Computed values

## ZrTi3Si4 (Pm), -1% biaxial strain in the (001) plane
DFT-PBE results
mean atomic volume: 15.5 Å³/atom

## InVO4 (I41/amd)
DFT-PBE results
mean atomic volume: 12.8 Å³/atom
experimental value: InVO4 (Cmcm): volume = 13.53 Å³/atom (diffraction)

## tetragonal Zn3Se2 (P4mm)
DFT-PBEsol results
mean atomic volume: 26.9 Å³/atom

## corundum-type Ga2O3
DFT-PBEsol results
mean atomic volume: 9.7 Å³/atom
experimental value: Ga2O3 (C2/m): volume = 10.44 Å³/atom (273 K, diffraction)

## tetragonal Au (I4/mmm)
DFT-PBEsol results
mean atomic volume: 17.1 Å³/atom
experimental value: Au (Fm-3m): volume = 16.96 Å³/atom (diffraction)

## Ba2Ca2Fe2Al3 (P63/mmc)
DFT-PBE results
mean atomic volume: 26.6 Å³/atom

## ZnPtF6 (R-3), +1% uniaxial strain along [11-20]
PET-OMat-S (machine-learned potential) results
mean atomic volume: 13.3 Å³/atom
experimental value: unstrained ZnPtF6 (R-3): volume = 12.37 Å³/atom (diffraction)

## HgZnSe2 (R-3m)
PET-MAD-S 1.6 (machine-learned potential) results
mean atomic volume: 21.2 Å³/atom

## orthorhombic Ba3Ti2SnO9 (Cmmm), at 10 gigapascals
LAK results
mean atomic volume: 12.9 Å³/atom

## trigonal Cu2InGaO4 (P-3m1)
DFT-r2SCAN results
mean atomic volume: 12.3 Å³/atom

## orthorhombic Ga2AlAs3 (Imm2)
GFN1-xTB (tight binding) results
mean atomic volume: 23.2 Å³/atom

## rhombohedral Ag3AsSe3 (R3c), -1% biaxial strain parallel to (0001)
PET-MAD-S 1.6 (machine-learned potential) results
mean atomic volume: 23.9 Å³/atom
experimental value: unstrained Ag3AsSe3 (R3c): volume = 23.06 Å³/atom (diffraction)